DFT results

At the HSE12s level, hexagonal NbB2 (+2.4% biaxial strain parallel to (10-10)) shows a calculated band gap of 0.00 eV. Measurements on unstrained NbB2 (P6/mmm) find a band gap of 0 eV (a metal, no gap).